Calculated properties

GaNiV (space group I4mm, No. 107) by PBEsol -> direction-averaged ρλ 11.71 10⁻¹⁶ Ω m², ρλ perpendicular to the c-axis 10.81 10⁻¹⁶ Ω m², (ρλ)_c 14.05 10⁻¹⁶ Ω m², VRH Poisson's ratio 0.312, isotropic aggregate VP 6.039 km/s, polycrystalline shear wave velocity 3.158 km/s
AlPt6Ta (space group P4/mmm, No. 123) by PET-OMat-S (machine-learned potential) -> B0 235 GPa
NiAs-type IrSn (space group P63/mmc) by HSE06 -> cell volume per atom 19 Å3/atom [observed: volume = 19.05 Å³/atom (diffraction)]
Hf2SnSiO8 (space group C2/m, No. 12) by PET-OMat-S (machine-learned potential) -> VRH shear modulus G 109.8 GPa, Hill-averaged Young's modulus 279.2 GPa, VRH Poisson's ratio 0.271, isotropic aggregate VP 6.764 km/s, polycrystalline shear wave velocity 3.789 km/s, Debye characteristic temperature from elastic data 557.4 K